Compound; Symmetry; System; Theory; Remark; Result; experiment
CoPtAl6; P-6m2; -; PET-OMat-S (machine-learned potential); without LO-TO splitting; top optical phonon 399 cm⁻¹; -
tetragonal MgLaLuO4; I4mm; -; MACE-MPA-0 (machine-learned potential); without LO-TO splitting; top optical phonon 762 cm⁻¹; -
monoclinic Sc2GaIn3N6; Cm; (100) in-plane biaxial strain of -3%; PET-OMat-S+D3(BJ) (machine-learned potential); -; "energy relative to the unstrained cell 21.20 meV/atom; mean in-plane stress, positive in tension -6.690 GPa"; -
CrCl3; -; sheet, +3% biaxial strain in its plane; HSE06 hybrid DFT; -; electron affinity 4.54 eV; -
orthorhombic SrFePt; Imma; -; DFT (PBE); -; net moment 0.87 μB per atom; -
monoclinic HfTi5C3N3; Pm; shear strain of +4.5% between the [001] and [010] directions; PW91; -; density of states within about 0.4 eV of the Fermi level 0.322 states/eV per atom; -
BaSrTi2O6; P4/mmm; -; DFT (PBE); -; "lattice constant a 5.643 Å; lattice constant c 3.984 Å; density 5.455 g/cm³; mean distance to the nearest neighbour 2.157 Å"; -
LiBeAs; P63/mmc; -; DFT (PBE); -; energy of formation -0.45 eV per atom; -
La3YAl4O12; Im-3m; at 12 GPa; DFT (PBEsol); without LO-TO splitting; top optical phonon 819 cm⁻¹; -
M'-yttrium orthotantalate; P2/c; (100) in-plane biaxial strain of +1%; TPSS; doubtful: the k-points may have missed a band edge, or a crossing of bands; mean electron mass 1.72 electron masses; -
KNaI2; R-3m; -; r²SCAN0; -; calculated smallest direct gap 5.928 eV; -
hexagonal PbZnS2; P-6m2; -; MACE-MPA-0 (machine-learned potential); without LO-TO splitting; top optical phonon 255 cm⁻¹; -
rhombohedral Li2MnV3O8; R3m; P = 2 GPa, initial space group R3m; AM05+U; -; largest spin moment on one atom 4.486 μB; -
rock-salt CsF; Fm-3m; -; r2SCAN meta-GGA; -; volume 27.4 Å³ per atom; volume 27.11 Å³/atom (diffraction)
orthorhombic ditantalum pentoxide; Pmm2; ε_[001] = -0.5%, uniaxial; r2SCAN meta-GGA; -; calculated band gap 2.45 eV; unstrained Ta2O5 (phase not stated): band gap 4.2 eV (300 K)
cubic lanthanum aluminium oxide; -; ε_[111] = -0.8%, uniaxial; SCAN; -; volume 10.8 Å³ per atom; unstrained LaAlO3 (Pm-3m): volume 11.08 Å³/atom (diffraction)
orthorhombic Si2GeO6; C222; ε_[100] = +2%, uniaxial; PET-OMat-S (machine-learned potential); -; "energy relative to the unstrained cell 2.238 meV/atom; uniaxial stress, positive in tension 2.420 GPa"; -
rhombohedral Mg2CdHg3O6; R3; (0001) in-plane biaxial strain of +2%; DFT (PBEsol); -; strain normal to the (0001) plane -2.093 %; -
rhombohedral MgOsO3; R-3; -; PET-OMat-S (machine-learned potential); -; lowest optical phonon at the zone centre (negative if imaginary) 136.5 cm⁻¹; -
Bi2STe2; -; free-standing 2D crystal; PBE+D3; -; calculated smallest direct gap 1.275 eV; -
orthorhombic ReMo3S8; Imm2; -; PBE+D3(BJ); -; density of states within about 0.4 eV of the Fermi level 0.242 states/eV per atom; -
tetragonal Gd2MnFeSi2; P-4m2; -; DFT (PBEsol); -; "density of states within about 0.2 eV of the Fermi level 1.030 states/eV per atom; spin polarisation near the Fermi level -42.92 %; largest spin moment on one atom 6.875 μB"; -
BiSbSe3; -; free-standing 2D crystal; HSE06@PBE; -; calculated band gap 1.12 eV; -
monoclinic FePdAs2Se2; P2_1; shear strain of +3% between the [100] and [010] directions; DFT (PBEsol); -; calculated band gap 0.19 eV; -